{"compound": "Pb2Ni3S2", "space_group": "R-3m, #166", "system": "biaxially strained by +1.5% in the (0001) plane", "method": "SCAN", "energy relative to the unstrained cell [meV/atom]": 2.497, "mean in-plane stress, positive in tension [GPa]": 1.759}
{"compound": "TaSbO5", "space_group": "P2/m, #10", "system": "biaxially strained by +2.4% in the (001) plane", "method": "HSE06@PBE", "theoretical smallest direct gap [eV]": 2.301}
{"compound": "RbC8", "space_group": "P6/mmm, #191", "method": "PBEsol", "remark": "without LO-TO splitting", "highest zone-center phonon [cm-1]": 1363, "expt.": "RbC8 (Fddd): highest zone-centre phonon = 1490 cm⁻¹ (4 K, Raman)"}
{"compound": "rocksalt ScSb", "space_group": "Fm-3m, #225", "method": "PBE", "volume [Å³/atom]": 25.6, "expt.": "volume = 25.14 Å³/atom (diffraction)"}
{"compound": "ordered Ta0.5Nb0.5P", "space_group": "Pmm2, #25", "method": "PBEsol", "lowest optical phonon at the zone centre (negative if imaginary) [cm⁻¹]": 123.5}
{"compound": "WZrK2O6", "space_group": "P4/mmm, #123", "system": "under 6 GPa pressure", "method": "PET-OMat-S (machine-learned potential)", "volume [Å³/atom]": 13.2}
{"compound": "BiPbZn2", "space_group": "Pm, #6", "method": "PET-OMat-S (machine-learned potential)", "remark": "doubtful; without LO-TO splitting", "highest zone-center phonon [cm-1]": 155}
{"compound": "In2BP2As", "space_group": "Imm2, #44", "method": "GW (G0W0 from PBEsol)", "theoretical smallest direct gap [eV]": 1.170}